LDA gives ZnNiN in P4/mmm (remark: doubtful: the average over energy may be far from the value at the Fermi level itself, and can even change the other way) a D(E) averaged from about 0.2 eV below to about 0.2 eV above E$_F$ of 0.746 states/eV per atom. HSE gives the silver nickel iodide AgNiI$_4$ in C2 a theoretical electronic band gap of 0.84 eV. r²SCAN gives Cd$_5$MgS$_5$Se in Cm a m$_h$* (harmonic average over directions) of 0.493 m_e. PBEsol+D3(BJ) predicts that In3Ga2As5 in C2 (+2.4% biaxial strain in the (100) plane) has a theoretical electronic band gap of 0.00 eV. TASK predicts that the tantalum fluoride TaF$_4$ in I4/mmm has a D(E) averaged from about 0.2 eV below to about 0.2 eV above E$_F$ of 0.284 states/eV per atom. r2SCAN+rVV10 predicts that the zirconium tantalum tin selenide ZrTaSnSe$_6$ in Cm (in the ZrTaSnS$_6$ lattice) has a D(E) averaged from about 0.2 eV below to about 0.2 eV above E$_F$ of 0.214 states/eV per atom, a Voigt–Reuss–Hill shear modulus of 38.61 GPa, an isotropic Young's modulus in the Voigt–Reuss–Hill (VRH) scheme of 98.12 GPa and a Poisson's ratio from the Hill-averaged bulk and shear moduli of 0.271. MACE-MPA-0 (machine-learned potential) predicts that Li2C2N2TeSe in P3m1 has a bulk modulus B$_0$ of 19 GPa. GGA-PBEsol predicts that intermetallic EuHgPb in P6$_3$mc has a magnetic moment of 2.34 μB per atom. r²SCAN gives the uranium platinum boride UPt$_4$B in P6/mmm (+0.5% (11-20) biaxial strain) (remark: doubtful: the cells may be in different spin or electronic states, so their differences needn't come from the stated change) a D(E) averaged from about 0.4 eV below to about 0.4 eV above E$_F$ of 0.620 states/eV per atom, an electron spin polarization in an energy window around E$_F$ of 51.94 %, a largest atomic spin magnetic moment of 2.510 Bohr magnetons and a ΔE vs. the undeformed cell of -14.21 meV per atom. In experiments on unstrained GaN (zincblende, F-43m), the band gap is 3.3 eV (0 K, direct). HSE predicts that beta-GaN (-1.6% strain applied along the [110] axis) has a theoretical electronic band gap of 3.04 eV. LAK predicts that intermetallic Ta$_3$Fe$_5$ in R32 (remark: doubtful: it includes the strain energy of another functional's geometry) has an E$_f$ of 0.21 eV per atom. GGA-PBEsol predicts that D022-MgAl3 in I4/mmm has a Debye temperature from elastic constants of 475.8 K. rSCAN gives intermetallic AuAl$_8$ in I4/mmm a D(E) averaged from about 0.2 eV below to about 0.2 eV above E$_F$ of 0.307 states/eV per atom. RPA@r2SCAN gives BiAsTe$_3$ in R3m an E$_f$ of -0.09 eV per atom. HSE predicts that Pt2ZnAl2 in P-3m1 (at 8 GPa) has an elastic constant C$_{33}$ of 327.0 GPa, an elastic constant C$_{44}$ of 75.09 GPa, a Poisson's ratio from the Hill-averaged bulk and shear moduli of 0.335, a longitudinal sound velocity v$_l$ (polycrystalline) of 5.115 km/s, a shear sound speed (polycrystalline) of 2.548 km/s and a Debye temperature from elastic constants of 343.0 K. WC gives CrB-type ScSi in Cmcm (+1% (100) biaxial strain) a D(E) averaged from about 0.2 eV below to about 0.2 eV above E$_F$ of 0.540 states/eV per atom, a Fermi velocity averaged over the Fermi surface of 4.194 10⁵ m/s, a ΔE vs. the undeformed cell of 2.555 meV per atom and a ⟨σ$_∥$⟩ (tension positive) of 2.133 GPa. GGA-PBEsol predicts that ordered Hg$_{0.2}$Zn$_{0.8}$S$_{0.6}$Se$_{0.4}$ in I-4m2 has a m$_h$* (harmonic average over directions) of 0.262 m_e, a Voigt–Reuss–Hill shear modulus of 27.32 GPa, an isotropic Young's modulus in the Voigt–Reuss–Hill (VRH) scheme of 72.46 GPa, an elastic constant C$_{11}$ of 113.2 GPa and an elastic constant C$_{12}$ of 35.56 GPa. When unstrained NbTe2 (C2/m) is measured, the volume is 26.20 Å³/atom (diffraction). LDA predicts that monoclinic NbTe2 in C2/m (+0.75% uniaxial strain along [010]) has an atomic volume of 25.3 A^3/atom. v2-sregTM gives the lanthanum indium oxide La$_2$InO$_2$ in I4/mmm a D(E) averaged from about 0.2 eV below to about 0.2 eV above E$_F$ of 0.959 states/eV per atom. HSE predicts that BaMn$_2$NP in Cmcm (remark: not the ground state) has a theoretical electronic band gap of 0.00 eV. r2SCAN+D3(BJ) gives C$_7$H$_6$Cl$_4$N$_2$O$_2$ in Cc (under an applied pressure of 8 GPa) (remark: doubtful) a conduction-band effective mass of 2.03 m_e. r2SCAN+SOC gives MoPdPt in Cmmm an atomic volume of 15.1 A^3/atom. r2SCAN+D3(BJ) predicts that MoSSe in P3m1 has a cell parameter a of 3.236 Å, a lattice constant c of 18.95 Å, a density of 5.999 g/cm^3 and an avg. NN distance r$_{NN}$ of 2.458 Å. r2SCAN+rVV10 gives Ge$_3$S$_2$Te$_4$ in P3m1 (under an applied pressure of 2 GPa) a D(E) averaged from about 0.2 eV below to about 0.2 eV above E$_F$ of 0.581 states/eV per atom. vdW-DF-cx predicts that Ta2Fe3Ni4 in C2/m has a magnetic moment of 0.68 μB per atom. When TiMnO3 (R3c) is measured, the ordered moment is 3.9 μB (for Mn, at 2 K, by neutron diffraction). GGA-PBEsol predicts that the titanium manganese oxide TiMnO$_3$ in R3c (remark: not the ground state) has a largest atomic spin magnetic moment of 3.917 Bohr magnetons. In the lab, ZnSnAs2 (sphalerite) shows a band gap of 0.7 eV (298 K, approximate, high-temperature form). mBEEF predicts that the zinc tin arsenide ZnSnAs$_2$ in Ama2 has a theoretical electronic band gap of 0.00 eV. rev-vdW-DF2 gives C$_2$HgN$_2$Te$_2$ in C2/m a conduction-band effective mass of 0.53 m_e. r²SCAN gives intermetallic TaCoAg in Cmcm (+1.6% strain applied along the [010] axis) a D(E) averaged from about 0.2 eV below to about 0.2 eV above E$_F$ of 0.563 states/eV per atom, a ΔE vs. the undeformed cell of 1.653 meV per atom and an applied uniaxial stress (σ > 0 for tension) of 2.298 GPa. HSE gives Ag$_2$CuPO$_4$ in P1 (-1.6% strain applied along the [001] axis) a theoretical smallest valence-to-conduction band gap at the same k-point of 2.135 eV and a m$_h$* (harmonic average over directions) of 2.460 m_e. Experimentally, Sb2AsS2 (C2/m) has a volume of 24.04 Å³/atom (diffraction). rev-vdW-DF2 predicts that Sb$_2$AsS$_2$ in C2/m has an atomic volume of 24.2 A^3/atom. HSE gives the bismuth scandium chloride BiScCl$_6$ in R-3 an elastic constant C$_{33}$ of 43.84 GPa, an elastic constant C$_{44}$ of 22.49 GPa, a Poisson's ratio from the Hill-averaged bulk and shear moduli of 0.187, a longitudinal sound velocity v$_l$ (polycrystalline) of 3.332 km/s, a shear sound speed (polycrystalline) of 2.067 km/s and a Debye temperature from elastic constants of 225.2 K.